r2SCAN meta-GGA run on CaPaP2 (#166) finished: net magnetic moment = 0.00 μB per atom
r2SCAN meta-GGA run on Na4LiSc3F14 (#12) finished: net magnetic moment = 0.00 μB per atom
HSE06 hybrid DFT run on Tl2SrF4 (P-3m1) finished: calculated least direct gap = 4.65 eV
r2SCAN meta-GGA run on Ba3(BO3)As (#194) finished: net magnetic moment = 0.00 μB per atom
r2SCAN meta-GGA run on CoMoN2 (#160) finished: net magnetic moment = 0.00 μB per atom
a calculation of effective masses (r²SCAN on HSE06's structure, without spin-orbit coupling) run on Pb2MgWO6 (Fm-3m) finished: mean hole mass = 0.53 mₑ, density-of-states mass of the electrons = 2.63 mₑ, electron mass in the lightest direction = 1.23 mₑ, electron mass in the heaviest direction = 1.23 mₑ, electrons' distance to the next band at their edge = 0.00 eV, density-of-states mass of the holes = 1.21 mₑ
r²SCAN+rVV10 run on Li4Br3Cl (#166) finished: formation energy = -1.83 eV per atom
r²SCAN+rVV10 run on bismutohauchecornite (Bi2Ni9S8) finished: density = 7.07 g/cm³, energy above competing phases = 21 meV/atom, cohesive energy = 4.31 eV/atom, states at Fermi level = 0.35 per eV per atom
vdW-DF3-opt2 run on AgCd2NbF6 (#148), spin polarisation off finished: density = 5.74 g/cm³, states at Fermi level = 0.089 per eV per atom
r2SCAN meta-GGA run on Sc4Se5 (I4/m) finished: density = 4.79 g/cm³, energy above competing phases = 15 meV/atom, cohesive energy = 5.13 eV/atom, states at Fermi level = 0.43 per eV per atom
DFT-LDA run on Y2Pt (#62) finished: net magnetic moment = 0.00 μB per atom
r²SCAN+D4 run on 2H beta-GaSe finished: volume = 24.7 Å³ per atom [experiment: volume 24.13 Å³/atom (diffraction)]
linear response in r²SCAN run on Mg3GeN (Pm-3m) finished: electron-phonon coupling λ in r2SCAN = 0.58
optB86b-vdW run on Bi2Sn2PoTe4 (P-3m1) finished: density = 7.46 g/cm³, energy above competing phases = 23 meV/atom
HSE06 hybrid DFT run on PbSb2O6 (#162) finished: calculated least direct gap = 3.86 eV, density = 6.84 g/cm³, energy above competing phases = -108 meV/atom
r2SCAN meta-GGA run on Ca3Mg3Te2O12 (#146) finished: largest coupling of a longitudinal thickness vibration = 15.1 %, largest longitudinal piezoelectric strain coefficient = 13.2 pC/N, largest longitudinal piezoelectric stress coefficient = 2.03 C/m², largest transverse coefficient e31,f of a clamped film = 0.59 C/m², largest longitudinal piezoelectric voltage coefficient = 82.8 mV m/N, largest harvesting figure e31,f²/ε = 2.2 GPa
r²SCAN+rVV10 run on CsCdSb (#194) finished: calculated Kane energy of the transition across the least direct gap = 10.71 eV
GGA-PBEsol run on SrTc2P2 (I4/mmm) finished: volume = 17.7 Å³ per atom
r2SCAN meta-GGA run on Ti4SnC3 (#156) finished: volume = 12.5 Å³ per atom
anisotropic Eliashberg theory in r²SCAN run on YSn2 (#63) finished: superconducting temperature by anisotropic Eliashberg theory in r2SCAN = 0.4 K
r²SCAN with independent particles and HSE06's gap, where absorption reaches 1 per μm run on antifluorite Li2S, gap: HSE06, wavelength: 589, thickness: 500 (remark: by direct transitions alone, 1.02 eV above the indirect gap) finished: photon energy at which absorption reaches 1 per μm = 5.36 eV
r2SCAN meta-GGA run on MoRe3Al2B4 (#38) finished: formation energy = -0.34 eV per atom
r2SCAN meta-GGA run on Al2VO4(PO4) (#5) finished: formation energy = -2.83 eV per atom
r2SCAN meta-GGA run on YbCl2 (#58) finished: net magnetic moment = 0.00 μB per atom